First-principles data

* tetragonal WSi2 (I4/mmm), (101) surface, 14.9 Å film: DFT-PBEsol work function 5.09 eV [measured: WSi2 (I4/mmm): work function = 4.7 eV (300 K)]
* Na2AgCuO4 (Pm, monoclinic), under +0.5% of biaxial strain in the (100) plane (on the ordered crystal's own axes): DFT-r2SCAN computed max. energy gap near EF 0.622 eV, computed E_gap (HOMO-LUMO) 0.622 eV
* KRb3Se2Br6Cl6 (R3m, rhombohedral): PBE+D3(BJ) a 7.293 Å, unit cell dimension c 35.33 Å
* Al6PSb4As (Pm, monoclinic): DFT-r2SCAN direction-averaged hole mass mh (harmonic mean) 0.230 m_0, energy of mixing ΔE_mix (reference states: Al6PAs5 and Al6PSb5, both in space group Pm) 18.30 meV per atom
* SiGe3N4O2 (P1, triclinic): PBE0@PBE computed band-gap energy 5.29 eV
* Sr2TiRuO6 (P4/mmm), N substituting for O (next to 2 Ru), 16.7% N: DFT-PBE DOS within ~0.4 eV of EF 0.282 states/eV per atom
* monoclinic CoGe (100) surface, 5.7 Å film: DFT-PBEsol work function 4.52 eV
* Ca2SbCl (P3m1): DFT-PBE electron band mass 0.35 m_0
* ordered Pd2Ge0.5Si0.5 (100) surface (C2/m, monoclinic), 9.9 Å film: DFT-PBEsol work function 4.59 eV
* MgCd2Zn3O6 (P31m), (10-10) surface, 10.2 Å film: DFT-r2SCAN E_vac − E_CBM 4.35 eV
* HfTi2N3 (10-10) surface (P-3m1, trigonal), 10.6 Å film: DFT-PBEsol work function 4.09 eV
* ordered Si0.125Ge0.875 (P3m1, trigonal), Va_Ge× center (site 3 of 7), 72-atom cell, Si-rich: DFT-PBEsol energy of formation 2.13 eV
* Fe2Pt3Ni3 (P4mm, tetragonal): EAM (force field) single-crystal elastic constant C44 97.06 GPa
* MoPb2 (P6222), (0001) surface, 10.1 Å film: DFT-PBEsol nearest-neighbor distance averaged over all atoms 2.830 Å, slab thickness between the outermost nuclei 7.974 Å, minimum interatomic distance 2.712 Å
* AlBNAs (P-6m2, hexagonal): DFT-HSE06 computed band-gap energy 1.00 eV
* RhPtAl2 (P4/mmm, tetragonal): PET-OMAD-S (machine-learned potential) enthalpy of formation -1.02 eV atom⁻¹
* β-InGaO3 (100) surface, 12.7 Å film: DFT-r2SCAN ionization energy 6.93 eV
* Li2PdP2O7 (Imma, orthorhombic): DFT-PBE enthalpy of formation -1.96 eV atom⁻¹
* Sc2ZnGeO6 (R3), F substituting for O (4-fold site), 16.7% F: DFT-PBE (remark: doubtful) unit cell dimension c 14.67 Å, volume change per atom 3.773 %
* TaMoC2 (P-6m2): DFT-PBE enthalpy of formation -0.22 eV atom⁻¹
* fcc Pd (111) surface, 20.5 Å film: DFT-PBE work function 5.25 eV [measured: work function = 5.55 eV ((111) face)]
* NaSb3F10 (P63, hexagonal), Cu_i× center, 28-atom cell: WC total spin moment per cell 1 μ_B, maximum local spin moment 0.066 μ_B
* W3MoS4Te4 (Pm): PBE+D3(BJ) (remark: doubtful) DOS within ~0.4 eV of EF 0.290 states/eV per atom
* AlB2 (11-20) surface (P6/mmm, hexagonal), 7.5 Å film: DFT (LDA) work function 5.06 eV
* zinc-blende Si0.5Ge0.5 (110) surface, 7.8 Å film, hydrogen-capped: DFT (LDA) computed smallest direct gap 1.242 eV
* ordered InP0.6As0.4 (11-20) surface (R3m, rhombohedral), 6.4 Å film: DFT-r2SCAN computed smallest direct gap 1.110 eV [measured: InP0.6As0.4 (alloy, F-43m): band gap = 0.93 eV (film, 4 K, photoluminescence)]
* Zn4SnGeSi2N8 (P1, triclinic): DFT-PBE direction-averaged hole mass mh (harmonic mean) 0.625 m_0, energy of mixing ΔE_mix (reference states: Zn2GeSiN4 and Zn2SnSiN4, both in space group Pc) 0.900 meV per atom
* ordered Na0.75Li0.25H (Pm-3m, cubic): DFT-PBE K0 26 GPa
* fluorite-type NiSi2 (110) surface, 5.8 Å film: DFT-PBE specific surface energy 1.25 J/m²
* rock-salt SnS (Fm-3m, cubic): DFT-r2SCAN highest zone-center phonon frequency of the computed cell 102.8 cm^-1
* RuNiSi4 (100) surface (C2/m, monoclinic), 18.6 Å film: DFT-PBEsol specific surface energy 1.42 J/m²
* W3Si2Ge4 (Fmm2): DFT-PBE DOS within ~0.4 eV of EF 0.232 states/eV per atom, energy of mixing ΔE_mix (reference states: WSi2 and WGe2, both in space group I4/mmm) 23.78 meV per atom